Ti3TaCo4Cu4 in Pmm2 by MACE-MPA-0 (machine-learned potential) => volume 13 Å³/atom
MgZr₂Pt₉ in No. 123, +2% (110) biaxial strain by HSE06 hybrid DFT => volume 16 Å³/atom
Ba₂ZnAl in No. 44, -0.75% (100) biaxial strain by HSE06 hybrid DFT (remark: doubtful: the k-mesh, or the interpolation on it, may be too coarse) => density of states within about 0.2 eV of the Fermi level 0.507 states/eV per atom, mean Fermi velocity 4.403 10⁵ m/s, energy relative to the unstrained cell 0.752 meV/atom
ZnTe in No. 166 by rev-vdW-DF2 => hole mass (harmonic mean over directions) 0.388 m_e, shear modulus (Hill average) 14.70 GPa, Young's modulus (Hill average) 36.74 GPa, elastic constant C11 73.78 GPa, elastic constant C12 22.42 GPa; vs experimental value: ZnTe (F-43m): shear modulus = 23.5 GPa, Young's modulus = 61.1 GPa; ZnTe (zinc blende, F-43m): hole mass = 0.6 m_e (single value)
pyrite-type GeN₂ by PBEsol+D3(BJ) => mean electron mass 0.50 m_e
Co₂Cu₅Al in No. 166 by r2SCAN meta-GGA => net moment 0.5 μB/atom
LiAuF₂ in No. 166 by GGA-PBEsol => lowest optical phonon at the zone centre (negative if imaginary) 120.6 cm⁻¹
ordered MgSn₀.₅Si₀.₅N₂ in No. 121, P = 4.5 GPa by PBEsol+D3 => hole mass (harmonic mean over directions) 1.323 m_e
Hg₃Zn₂CdSe₃Te₃ in No. 8 by TM (remark: doubtful: it includes the strain energy of another functional's geometry) => energy of formation -0.3 eV/atom
Li₈TiSnO₈ in No. 38 by HSE06 hybrid DFT (remark: doubtful) => hole mass (harmonic mean over directions) 1.888 m_e
Ta5Nb2 in I4/mmm by MS1 => density of states within about 0.2 eV of the Fermi level 1.369 states/eV per atom
KMnSb in No. 129 by SCAN => volume 29 Å³/atom; vs experimental value: volume = 29.00 Å³/atom (diffraction)
MnPt₄Cu₃ in No. 47 by r2SCAN meta-GGA => density 15.45 g/cm³, mean distance to the nearest neighbour 2.647 Å, lattice constant a 3.606 Å, lattice constant b 3.906 Å, lattice constant c 7.827 Å, mean distance from the Cu site to its 12 nearest neighbours 2.691 Å
Ag2CeN2 in P-3m1 by r2SCAN meta-GGA => density of states within about 0.2 eV of the Fermi level 0.119 states/eV per atom
Zn2In3AlO8 in R-3m by SevenNet-l3i5+D3(BJ) (machine-learned potential) => volume 12 Å³/atom
Ga₄P₃N in No. 221 by LAK => volume 15 Å³/atom